Calculated properties

crystal & symmetry & functional & bulk modulus [GPa] & lab value \\
\hline
Sr-Ni-In compound SrNiIn$_6$ & #123 & DFT (r2SCAN) & 55 & - \\
rutile chromium(IV) oxide & #136 & r²SCAN+U & 244 & bulk modulus 235 GPa (powder, high-pressure X-ray diffraction) \\
pyrochlore yttrium digermanate & #227 & DFT (r2SCAN) & 216 & - \\
Sr-Mn-Bi compound SrMnBi$_2$ & #139 & r²SCAN+rVV10 & 39 & - \\